Calculated properties

formula & symmetry & system & method & remark & result & observed \\
\hline
ordered PbS$_{0.2}$Te$_{0.8}$ & I4/mmm, no. 139 & - & r²SCAN & - & calculated VBM–CBM gap 0.72 eV & - \\
Ta$_2$CrB$_2$ & P4/mbm, no. 127 & - & PBE & - & largest on-site spin moment 0.000 Bohr magnetons & - \\
SnTe & Cmcm, no. 63 & - & rev-vdW-DF2 & doubtful & DOS near E$_F$ (about ±0.2 eV) 0.031 states/eV per atom & - \\
2H-WSe2 & P63/mmc & -2.4% biaxial strain in the (0001) plane & PBE0@PBE & - & calculated minimum vertical band gap 2.921 eV & WSe2 (P63/mmc): smallest direct gap 1.69 eV (as the energy of the A exciton, extrapolated to 0 K, by reflectance contrast spectroscopy, on a flake 20 nm thick) \\